Computed values

compound  symmetry  case  theory  remark  result  measured
As2 Bi4 S3  P3̄m1, trigonal  -  r2SCAN+D3(BJ)  -  electron effective mass m* 0.13 m_0  -
hafnium ruthenium germanide Hf₂RuGe  P2₁/m, monoclinic  -  DFT (PBEsol)  without LO-TO splitting  highest Γ-point phonon frequency 220 cm^-1  -
KFeSe2  C2/c  -1.5% biaxial strain in the (001) plane  DFT (r2SCAN)  -  electron effective mass m* 3.01 m_0  -
TaMnIrNi intermetallic  Pmmm, orthorhombic  with the lattice vectors of VMnIrNi  PBEsol+DMFT  -  largest lasting magnetic moment of any d shell in the paramagnetic regime 1.133 Bohr magnetons; maximum short-time (τ = 0) d-shell moment 2.185 Bohr magnetons; quasiparticle mass enhancement factor m*/m_b 2.270  -
elemental tantalum (Ta)  Pm3̄n, cubic  -  DFT (r2SCAN)  -  ρ 16.19 g cm⁻³; mean nearest-neighbour (NN) spacing 2.726 Å; length of lattice vector a 5.295 Å; average Ta-site bond length (first coordination sphere) 3.051 Å  a = 5.281 Å (A15 (beta-W type), 85 K, powder X-ray diffraction); Ta (cubic, Im-3m): density = 16.6 g/cm³
S2 Sb1  C2/m, monoclinic  (001) biaxial strain, ε = +3%  r2SCAN+D3(BJ)  -  directionally averaged hole effective mass (harmonic mean) 0.377 m_0; E_strain 12.63 meV/atom; direction-averaged in-plane stress σ_ip (positive for tension) 2.856 GPa  -
Ti₃Ni₅ intermetallic  Cmmm, orthorhombic  -  DFT (r2SCAN)  -  density of electronic states g(E) within roughly 0.2 eV on either side of the Fermi level 0.912 states/eV per atom  -
PtPd₂Zn₆ intermetallic  C2/m, monoclinic  -  MACE-MPA-0 (machine-learned potential)  -  lowest zone-center optical phonon frequency (negative if imaginary) 64.42 cm^-1  -
Pt₃Cu₂Zn₃ intermetallic  Immm, orthorhombic  -  DFT (r2SCAN)  -  density of electronic states g(E) within roughly 0.2 eV on either side of the Fermi level 0.227 states/eV per atom  -
Cu4 S1 Te5 Zr2  Cm, monoclinic  (001) biaxial strain, ε = +4.5%  r2SCAN0  -  calculated minimum direct band gap 1.983 eV  -
As1 B5 P2 Sb2  R3m, rhombohedral  -  GAM  doubtful: it includes the strain energy of another functional's geometry  E_f 0.23 eV/atom  -
Co₅Ni₃Ag₂ intermetallic  Amm2, orthorhombic  with the lattice vectors of Co₅Ni₃Cu₂  DFT (PBEsol)  -  net spin moment 0.99 μB per atom  -
ScHTeSe  Cmc21  -  rev-vdW-DF2  -  E_f -0.83 eV/atom  -
iron indium tin oxide FeIn₂SnO₆  R3̄, rhombohedral  without spin polarization  DFT (PBEsol)  -  density of electronic states g(E) within roughly 0.4 eV on either side of the Fermi level 0.581 states/eV per atom; ΔE relative to the FM-initialized calculation 488.5 meV per Fe atom  -
CoCuBi intermetallic  F4̄3m, cubic  -  optPBE-vdW  without LO-TO splitting  highest Γ-point phonon frequency 171 cm^-1  -
magnesium polonide (MgPo)  F4̄3m, cubic  -  DFT (PBEsol)  -  electron effective mass m* 0.08 m_0  -
Be1 Se7 Te1 Zn7  P3m1, trigonal  -  revPBE0  -  calculated bandgap 2.22 eV  -
TaIr₂Co intermetallic  Amm2, orthorhombic  -  MACE-MPA-0 (machine-learned potential)  -  E_f -0.50 eV/atom  -
NiZn₇ intermetallic  Fm3̄m, cubic  (111) biaxial strain, ε = -1.2%  DFT (r2SCAN)  -  length of lattice vector a 7.477 Å; ρ 8.208 g cm⁻³; mean nearest-neighbour (NN) spacing 2.625 Å; shortest Ni nearest-neighbour distance 2.625 Å; longest Ni–X distance (X = first-shell neighbor) 2.662 Å; out-of-plane strain ε_⊥ for the (111) orientation 0.879 %  -
tantalum vanadium nitride Ta₂VN₃  P6̄, hexagonal  -  PET-OMat-S (machine-learned potential)  -  mean atomic volume 10.8 Å^3/atom  -
zirconium monogermanide (ZrGe)  F4̄3m, cubic  -  vdW-DF3-opt1  doubtful: it includes the strain energy of another functional's geometry  E_f 0.23 eV/atom  -
V4N  Pm-3m  -0.5% biaxial strain in the (110) plane  DFT (LDA)  -  density of electronic states g(E) within roughly 0.2 eV on either side of the Fermi level 1.202 states/eV per atom; E_strain 0.065 meV/atom; direction-averaged in-plane stress σ_ip (positive for tension) -0.214 GPa  -
vanadium molybdenum germanide V₂MoGe₂  P4/mbm, tetragonal  (110) biaxial strain, ε = +1%  DFT (r2SCAN)  -  out-of-plane strain ε_⊥ for the (110) orientation -0.750 %  -
Sn2Mo2Se3Te5  Cm  at 8 GPa  rev-vdW-DF2  -  density of electronic states g(E) within roughly 0.4 eV on either side of the Fermi level 0.512 states/eV per atom  -